{"compound": "Hf6FeSn2", "space_group": "P-62m, #189", "method": "PET-OMat-S (machine-learned potential)", "bulk modulus B [GPa]": 113}
{"compound": "CoPS(100) surface", "space_group": "P2_1/c, #14", "system": "film 10.7 angstroms in thickness", "method": "HSE06", "ionization energy [eV]": 5.6}
{"compound": "Zr2ZnAl", "space_group": "I4/mmm", "system": "(100) surface, 4.3 Å film", "method": "HISS", "remark": "doubtful: it includes the strain energy of another functional's geometry", "surface energy γ [J/m^2]": 1.8}
{"compound": "In5AlP2As4", "space_group": "P3m1, #156", "system": "neutral P-site vacancy (next to 4 In), 48-atom supercell, elemental reference states", "method": "HSE06", "remark": "doubtful: it includes the strain energy of another functional's geometry", "formation energy [eV]": 2.7}
{"compound": "Ba2SrMg3O6", "space_group": "C2, #5", "method": "SevenNet-0 (machine-learned potential)", "heat of formation [eV/atom]": -2.6}
{"compound": "Mg6SSe5", "space_group": "C2/m, #12", "method": "r²SCAN", "calculated largest spacing between adjacent energy levels near the Fermi level [eV]": 2.580, "calculated gap between the highest occupied and lowest unoccupied levels [eV]": 2.580}
{"compound": "SrAs3", "space_group": "C2/m", "method": "r²SCAN", "mean atomic volume [A^3/atom]": 26}
{"compound": "NbMoSe2Te2", "space_group": "Cm, #8", "method": "HSE06+D3(BJ)", "remark": "doubtful: it includes the strain energy of another functional's geometry", "heat of formation [eV/atom]": -0.6}
{"compound": "MoSi2-type Ti2Pd", "space_group": "I4/mmm, #139", "system": "Bi on the Ti site, x_Bi = 5.56%", "method": "r²SCAN", "DOS within ~0.4 eV of E_F [states/eV per atom]": 0.773}
{"compound": "MgB7", "space_group": "C2/m, #12", "system": "Te on the Mg site (12-fold site), sublattice concentration 1/8", "method": "HISS", "remark": "doubtful", "calculated largest spacing between adjacent energy levels near the Fermi level [eV]": 0.310, "calculated gap between the highest occupied and lowest unoccupied levels [eV]": 0.164, "observed": "undoped MgB7 (Imma): band gap 1.9 eV (single crystal, UV-vis spectroscopy)"}
{"compound": "TiRu2Si", "system": "film with its surfaces parallel to the (110) planes, thickness ~15 Å, Sn replacing the outermost Si atoms", "method": "HSE06", "work function φ [eV]": 4.3}
{"compound": "CsK2Au2", "space_group": "Cmc21", "system": "(100) surface, 10.3 Å film", "method": "PBEsol", "DOS within ~0.2 eV of E_F [states/eV per atom]": 0.494}
{"compound": "MgZnS2", "space_group": "I-42d", "system": "(110) surface, 3.9 Å film", "method": "BLYP", "remark": "doubtful: it includes the strain energy of another functional's geometry", "surface energy γ [J/m^2]": 0.4}
{"compound": "chalcopyrite AgAlSe2", "space_group": "I-42d", "system": "Cr substituting for Ag, 1 in 10", "method": "B1WC", "calculated gap between the highest occupied and lowest unoccupied levels [eV]": 0.917, "net magnetic moment of the simulation cell (spin only) [Bohr magnetons]": 5, "max. atomic spin moment m_s [Bohr magnetons]": 4.142}
{"compound": "CaMg8Y3", "space_group": "P3m1", "system": "neutral Y vacancy (next to 12 Mg and 4 Y), 36-atom cell, from the pure elements", "method": "LDA", "remark": "doubtful: it includes the strain energy of another functional's geometry", "formation energy [eV]": 1.9}
{"compound": "LuBiO4", "space_group": "C2/c", "method": "r²SCAN+D4", "mean atomic volume [A^3/atom]": 13}
{"compound": "Ti2Pt3Zn2", "space_group": "R-3m, #166", "method": "HSE06", "remark": "doubtful: it includes the strain energy of another functional's geometry", "heat of formation [eV/atom]": -0.8}
{"compound": "beta1-K2ThF6", "system": "O on the F site (10-fold site), x_O = 16.7%", "method": "LDA", "calculated largest spacing between adjacent energy levels near the Fermi level [eV]": 4.727, "calculated gap between the highest occupied and lowest unoccupied levels [eV]": 0.274}
{"compound": "InMnBr3", "space_group": "Pnma", "method": "HSE06", "calculated largest spacing between adjacent energy levels near the Fermi level [eV]": 2.738, "calculated gap between the highest occupied and lowest unoccupied levels [eV]": 2.738, "max. atomic spin moment m_s [Bohr magnetons]": 4.649}
{"compound": "Mo2AlC(11-20) surface", "space_group": "R3m, #160", "system": "film 7.5 angstroms in thickness", "method": "LDA", "remark": "doubtful: it includes the strain energy of another functional's geometry", "surface energy γ [J/m^2]": 2.9}
{"compound": "YScO4(010) surface", "space_group": "Cm, #8", "system": "film 7.1 angstroms in thickness", "method": "HSE06", "surface energy γ [J/m^2]": 1.3}
{"compound": "CdAl4Sb2As2Se", "space_group": "Pm, #6", "method": "HSE06", "energy at which optical absorption first reaches 10 per micrometre [eV]": 2.779, "reflectance at 589 nm [%]": 30.41, "real refractive index (589 nm)": 3.455, "optical constant k at λ = 589 nm": 0.111, "real refractive index (193 nm)": 1.386, "optical constant k at λ = 193 nm": 2.595}
{"compound": "Nb", "system": "Pd at a substitutional site, sublattice concentration 1/32", "method": "PBEsol", "DOS within ~0.4 eV of E_F [states/eV per atom]": 1.303}
{"compound": "WMo3Se4Te4", "space_group": "Cm", "method": "HSE06+D3", "calculated E_g^dir [eV]": 1.638}